| formula | space group | system | theory | cell volume per atom [Å³/atom] | experimental value |
|---|---|---|---|---|---|
| La8In6AlTl | Fmm2 | - | PET-MAD-S 1.6 (machine-learned potential) | 31.5 | - |
| Ba2PbTe3 | P-3m1 | -2% biaxial strain in the (0001) plane | HSE06 | 39.7 | - |
| Nb4Mo8IrRh3 | Cm | - | PBEsol | 15.5 | - |
| lead monotelluride | P63/mmc | optimized from the NiAs prototype | PET-MAD-S 1.6 (machine-learned potential) | 35.5 | PbTe (Fm-3m): volume 29.18 Å³/atom (diffraction) |
| Ti-Pt-Cu compound TiPt3Cu2 | Cmmm | - | HISS+SOC | 13.8 | - |
| face-centered cubic palladium | - | - | LDA | 14.2 | volume 14.71 Å³/atom (diffraction) |
| Cd-Lu-Pt compound Cd2LuPt | Cmcm | - | PET-OMat-S (machine-learned potential) | 21.7 | - |
| Mn-Pt-Ni compound MnPtNi4 | C2/m | - | MACE-MPA-0 (machine-learned potential) | 12.2 | - |
| Ge3Sn3Si2 | Cm | +1% biaxial strain in the (001) plane | r2SCAN | 26.5 | - |
| Bi4As2Se3 | P-3m1 | +1.5% uniaxial strain along [1-100] | r2SCAN+D3(BJ) | 28.1 | - |
| Co3Al2B2 | Cmmm | - | MACE-MPA-0 (machine-learned potential) | 9.7 | - |
| Y-Ga compound YGa3 | Pm-3m | - | LAK | 20.3 | - |
| hafnium dioxide | Pbcn | +1.5% uniaxial strain parallel to [001] | SevenNet-0 (machine-learned potential) | 12.5 | unstrained HfO2 (P21/c): volume 11.53 Å³/atom (diffraction) |
| Hf-Au-Al compound Hf2AuAl | I4/mmm | - | LDA | 17.9 | - |
| Co3Ge2S2 | R-3m | - | BLYP | 15.1 | - |
| Zr8C4O | P-4m2 | +0.5% equibiaxial strain in (001) | SevenNet-0 (machine-learned potential) | 16.1 | - |
| dimolybdenum nitride | P-31m | - | r2SCAN+rVV10 | 12.1 | Mo2N (I41/amd): volume 11.76 Å³/atom (diffraction) |
| beryllium cadmium mercury sulfide (BeCd2HgS4) | I-42m | - | HSE06 | 22.2 | - |
| Y3CoZn2 | P4/mmm | at 1 GPa | r2SCAN | 21.3 | - |
| C3H9ClSi | P21/m | at 0.5 GPa | rVV10 | 10.2 | C3H9ClSi (P21/m) at ambient pressure: volume 11.72 Å³/atom (157 K, diffraction) |
| Ag2ZnSnS2Te2 | Fmm2 | - | PBEsol | 26.3 | - |
| Au-Cu compound AuCu5 | Pmmn | -0.75% uniaxial strain parallel to [001] | PBEsol | 12.3 | - |
| niobium titanium selenide (NbTiSe4) | Cmmm | - | LDA | 22.3 | - |
| magnesium lutetium boride (MgLu2B6) | P6/mmm | 67% unlike-species pairs, P6/mmm ordering | r2SCAN | 10.7 | - |